Simulation summary

Calculations on elpasolite K2NaScF6 [Fm-3m] with CHGNet 0.3.0 (machine-learned potential) yield a Hill shear modulus of 16.26 GPa, a Hill-averaged Young's modulus of 42.53 GPa, an elastic modulus C11 of 65.24 GPa, an elastic modulus C12 of 22.71 GPa, an elastic modulus C44 of 13.57 GPa and a Poisson's ratio (Voigt–Reuss–Hill average) of 0.308. With PBEsol, we obtain for zinc-blende GaAs [F-43m] a Hill shear modulus of 43.01 GPa, a Hill-averaged Young's modulus of 107.2 GPa, an elastic modulus C11 of 110.3 GPa, an elastic modulus C12 of 50.43 GPa and an elastic modulus C44 of 54.83 GPa. Measurements on it find a shear modulus of 46.6 GPa, a Young's modulus of 119 GPa (single crystal), a C11 of 121.1 GPa, a C12 of 53.72 GPa (single crystal, 300 K) and a C44 of 59.9 GPa (zincblende, single crystal, 77 K). With LDA, we obtain for sphalerite-type CdTe a Hill shear modulus of 15.20 GPa, a Hill-averaged Young's modulus of 41.00 GPa, an elastic modulus C11 of 57.59 GPa, an elastic modulus C12 of 38.97 GPa and an elastic modulus C44 of 21.11 GPa. Experimentally, CdTe (F-43m) has a shear modulus of 14.2 GPa, a Young's modulus of 35.9 GPa (ceramic, 298 K, hot pressed), a C11 of 53.51 GPa (zincblende, 298 K), a C12 of 37.4 GPa (zinc blende, 298 K) and a C44 of 19.9 GPa (cubic, single crystal). Calculations on GaAl2N3 [P3m1] ((0001)-plane biaxial strain: -3%) with PBEsol yield a Hill shear modulus of 113.6 GPa, a Hill-averaged Young's modulus of 294.1 GPa, an elastic modulus C11 of 444.4 GPa, an elastic modulus C12 of 167.9 GPa and an elastic modulus C13 of 108.0 GPa. With PET-OMAD-S (machine-learned potential), we obtain for HfPdPb [F-43m] a Hill shear modulus of 45.06 GPa, a Hill-averaged Young's modulus of 119.2 GPa, an elastic modulus C11 of 162.6 GPa, an elastic modulus C12 of 86.45 GPa, an elastic modulus C44 of 50.43 GPa and a Poisson's ratio (Voigt–Reuss–Hill average) of 0.322. Calculations on double perovskite Cs2NaInF6 with PBEsol yield a Hill shear modulus of 20.87 GPa, a Hill-averaged Young's modulus of 53.09 GPa, an elastic modulus C11 of 64.94 GPa, an elastic modulus C12 of 25.79 GPa and an elastic modulus C44 of 21.78 GPa. Calculations on 2H-CuYO2 [P6_3/mmc] with PET-OMAD-S (machine-learned potential) yield a Hill shear modulus of 54.94 GPa, a Hill-averaged Young's modulus of 143.6 GPa, an elastic modulus C11 of 195.5 GPa, an elastic modulus C12 of 57.75 GPa, an elastic modulus C13 of 89.21 GPa and an elastic modulus C33 of 284.6 GPa. Calculations on ordered Cs0.75Rb0.25Br [Pm-3m] with PBE yield a Hill shear modulus of 5.36 GPa, a Hill-averaged Young's modulus of 13.78 GPa, a highest phonon frequency at q = 0 for the cell used in the calculation of 74.93 cm^-1, an alloy formation enthalpy from the Fm-3m parent compounds RbBr and CsBr of 6.558 meV atom⁻¹, a Poisson's ratio (Voigt–Reuss–Hill average) of 0.285 and a polycrystalline P-wave velocity of 2.286 km s⁻¹. With PBEsol, we obtain for rock-salt CaTe [Fm-3m] (+1% biaxial strain in the (001) plane) a Hill shear modulus of 24.64 GPa, a Hill-averaged Young's modulus of 60.73 GPa, a total energy per atom referenced to zero strain of 1.909 meV atom⁻¹, a direction-averaged in-plane stress σip (positive for tension) of 0.977 GPa and a Poisson's ratio (Voigt–Reuss–Hill average) of 0.233. With PET-OMAD-S (machine-learned potential), we obtain for ordered MoAs0.5P0.5 [P-6m2] a Hill shear modulus of 104.3 GPa, a Hill-averaged Young's modulus of 266.8 GPa, an elastic modulus C11 of 278.1 GPa, an elastic modulus C12 of 118.8 GPa, an elastic modulus C13 of 165.0 GPa and an elastic modulus C33 of 407.7 GPa. With BLYP, we obtain for KYO2 [R-3m] a Hill shear modulus of 49.76 GPa, a Hill-averaged Young's modulus of 123.0 GPa, an elastic modulus C11 of 183.2 GPa, an elastic modulus C12 of 49.38 GPa and an elastic modulus C13 of 27.92 GPa. With PET-OMAD-S (machine-learned potential), we obtain for ordered Sn0.875Ge0.125 [P-43m] a Hill shear modulus of 18.50 GPa, a Hill-averaged Young's modulus of 48.14 GPa, a highest phonon frequency at q = 0 for the cell used in the calculation of 199.7 cm^-1, an enthalpy of mixing ΔH_mix with respect to pure Fd-3m germanium and Fd-3m tin of 20.32 meV atom⁻¹, a Poisson's ratio (Voigt–Reuss–Hill average) of 0.301 and an empirically predicted hardness HV of 2.794 GPa.